r2SCAN+rVV10 predicts that CsKGeSe3 (C2/m, No. 12) has an enthalpy of formation of -1.04 eV/atom. HSE06 predicts that Ba2UO4 (Pbam, No. 55) has a calculated minimum vertical gap between the valence and conduction bands of 1.80 eV. r2SCAN gives NbCrIr6 (P-6m2, No. 187) a first-neighbor distance r(Cr–Ir) of 2.69 angstrom, a nearest-neighbour spacing d(Ir–Ir) of 2.69 angstrom and a first-neighbor distance r(Nb–Ir) of 2.73 angstrom. r2SCAN+U+rVV10 gives CsCoRhCl6 (C2, No. 5) a m* of holes at 6° from the normal to (100) of 4.3 m0, a hole effective mass along the b axis of 6.6 m0 and a hole effective mass at 6° from the c axis of 15 m0. r2SCAN gives Ni8Al2As (Immm) an imaginary part of the interband dielectric function at 0.5 eV of 82, an imaginary part of the interband dielectric function at 0.75 eV of 49, an imaginary part of the interband dielectric function at 1 eV of 43, an imaginary part of the interband dielectric function at 1.25 eV of 35, an imaginary part of the interband dielectric function at 1.5 eV of 25 and an imaginary part of the interband dielectric function at 2 eV of 17. r2SCAN+rVV10 gives Tl5I5Br (C2/m, No. 12) a first-neighbor distance r(Tl–I) of 3.27 angstrom and a first-neighbor distance r(Tl–Br) of 3.28 angstrom. r2SCAN+U predicts that V2(PO4)3 (P21/c, No. 14) has an opposite-spin valence band edge below the VBM of 1.07 eV and an E_CBM(opposite spin) − E_CBM of 0.10 eV. r2SCAN+rVV10 shifted to the HSE06 gap predicts that diindium pentatelluride(II) (C2/c, No. 15) has a refractive index for 589 nm light polarised at an angle of 3° to the a-axis of 3.81, a refractive index at 589 nm nearly normal to the ab plane of 5.26 and a refractive index along the b axis at 589 nm of 6.09. r2SCAN gives recoil-free γ-ray resonance absorption by tin-119 in BaRhSn2 (Cmcm, No. 63) an isomer shift at Sn nuclei (CaSnO3 or SnO2 standard) of 1.95 mm/s, a QS(Sn) of -0.74 mm/s, an electric field gradient V_zz at Sn of 8.69 ×10²¹ V/m² and an asymmetry parameter of the electric field gradient at Sn of 0.43. r2SCAN+U gives NiPtSnO6 (P42nm) an enthalpy of formation of -1.09 eV/atom. r2SCAN+U predicts that MgFe2F6 (Pnnm, No. 58) has a mean Bader charge on magnesium atoms of 1.79 e, a mean Bader charge on iron atoms of 1.61 e and a mean Bader charge on fluorine atoms of -0.83 e. GW (G0W0@r2SCAN) predicts that layered LiRhO2 has a calculated minimum vertical gap between the valence and conduction bands of 3.16 eV, a Z factor at the valence band edge of 0.73, a quasiparticle weight at the conduction band minimum of 0.75, a calculated fundamental gap including spin–orbit effects of 3.14 eV and a calculated minimum direct band gap with spin-orbit coupling of 3.16 eV. r2SCAN gives Hf2PdPtSn2 (Pm, No. 6) a m_e* (DOS) of 0.70 m0, an effective density of states at the conduction band edge at 300 K of 1.5e+19 cm^-3, an energy offset of the second conduction band from the first of 0.16 eV, a hole mass of 0.67 m0, a valence-band density-of-states effective mass of 2.3 m0 and a valence band effective density of states N_v at 300 K of 9e+19 cm^-3. r2SCAN predicts that Ca2MgZn16 (R3m) has an electric field gradient V_zz at Mg of 0.00 ×10²¹ V/m². r2SCAN+rVV10 predicts that C6H5Cl3Se (P-1, No. 2) has a hole effective mass along the a axis of 1.3 m0 and a hole effective mass along the b axis of 27 m0. r2SCAN predicts that CrRu3Ga2 (P4/mmm, No. 123) has an elastic shear modulus of 117 GPa, an elastic modulus of 299 GPa, a ν of 0.28, a ρ_calc of 10.3 g/cm^3, a K of 228 GPa and a universal anisotropy index (5G_V/G_R + K_V/K_R − 6) of 0.19. r2SCAN+rVV10 predicts that C10H23NOZn (P-1) has a cell volume per atom of 7.9 Å³ per atom. Experiment gives C10H23NOZn (P-1) a volume of 8.55 Å³/atom (100 K, diffraction). r2SCAN predicts that Pd5TlSe (P4/mmm, No. 123) has a first-neighbor distance r(Pd–Se) of 2.55 angstrom, a nearest-neighbour spacing d(Pd–Pd) of 2.87 angstrom and a first-neighbor distance r(Pd–Tl) of 2.87 angstrom. r2SCAN gives MnCo2 (I4/mmm, No. 139) a Mn atomic magnetic moment μ(Mn) of 3.42 μB and a Co atomic magnetic moment μ(Co) of 1.98 μB. r2SCAN+rVV10 gives aurous bromide (AuBr) (P42/ncm, No. 138) an energy separation between the two highest valence bands of 0.00 eV. r2SCAN predicts that TaCoAl2 (P4/mmm) has a N_5d(E_F) of Ta in states/(eV·Ta atom) of 0.81, a N_3d(E_F) of Co in states/(eV·Co atom) of 0.52 and a N_3p(E_F) of Al in states/(eV·Al atom) of 0.13. r2SCAN predicts that ordered Nb2Ga0.5Al0.5C (P-6m2, No. 187) has a DOS(E_F) of 0.42 per eV per atom. r2SCAN gives Ba2Au3InAl4 (P-4m2, No. 115) an ε′(633 nm) of -7.0 and an imaginary part of the dielectric function at 633 nm of 16. r2SCAN gives Ba2CeThN4 (P2/m, No. 10) an E_above_hull of 36 meV per atom, an atomization energy per atom of 5.46 eV/atom, a ρ_calc of 7.55 g/cm^3 and a formation energy E_f calculated with spin–orbit coupling (SOC) of -1.319 eV/atom. r2SCAN+U predicts that Ca9Y3Co4O24 (P1, No. 1) has a B/G of 1.91, a compressional wave velocity of 6.83 km s⁻¹, a shear wave velocity of 3.79 km s⁻¹, a mean sound velocity v_m of 4.22 km s⁻¹, a Debye temperature (Θ_D) of 542 K and a glass limit of κ_lat of 1.5 W/m-K. r2SCAN gives MnGa2TeS3 (P1, No. 1) an enthalpy of formation of -0.78 eV/atom. r2SCAN gives FeNi4Pt (C2/m, No. 12) a cell volume per atom of 11.6 Å³ per atom. r2SCAN+U gives A-phase vanadium(IV) oxide (P4/ncc, No. 130) a magnetic moment per atom of 0.00 μB/atom. r2SCAN predicts that RhPt3 (I4/mmm, No. 139) (remark: metallic, and in good metals electrons carry most of the heat) has a Wiedemann–Franz estimate of κ_e at T = 300 K of 57 W/m-K, a B/G of 2.80, a compressional wave velocity of 4.42 km s⁻¹, a shear wave velocity of 2.18 km s⁻¹, a mean sound velocity v_m of 2.44 km s⁻¹, a Debye temperature (Θ_D) of 295 K and a glass limit of κ_lat of 0.80 W/m-K. r2SCAN gives Mn2Se3 (C2/m, No. 12) a mean Bader charge on manganese atoms of 1.19 e and a mean Bader charge on selenium atoms of -0.80 e. r2SCAN predicts that ZrNi4Zn3 (Pmma, No. 51) has an imaginary part of the interband dielectric function at 0.5 eV of 82, an imaginary part of the interband dielectric function at 0.75 eV of 64, an imaginary part of the interband dielectric function at 1 eV of 46, an imaginary part of the interband dielectric function at 1.25 eV of 31, an imaginary part of the interband dielectric function at 1.5 eV of 26 and an imaginary part of the interband dielectric function at 2 eV of 20. r2SCAN gives SrCa2PdPt8 (R-3m, No. 166) an ε′(633 nm) of -9.9 and an imaginary part of the dielectric function at 633 nm of 23.